First-principles data

crystal; space group; system; observed; method; result
AgInTe₂ (silver indium telluride); I4̄2d; at 3 GPa; AgInTe2 (I-42d) at ambient pressure: volume = 33.02 Å³/atom (diffraction); DFT-r2SCAN; volume 32 Å3/atom
Y₂FeC (yttrium iron carbide); Immm; +1% biaxial strain in the (001) plane, other dimensions held; -; SOGGA; net spin moment 0.2 μB/atom
Mg-Rh-Co-Ga compound MgRh₄CoGa₂; P4/mmm; -; -; DFT-PBEsol; "cell length a 4.231 Å; cell length c 6.002 Å; mass per unit volume 9.804 g/cm3; mean NN distance 2.579 Å; distance from rhodium to the closest atom in its first coordination shell 2.563 Å; maximum first-shell bond length around rhodium 3.107 Å"
GeILaZn; R3̄m; -; -; PET-OMat-S+D3(BJ) (machine-learned potential); volume 28 Å3/atom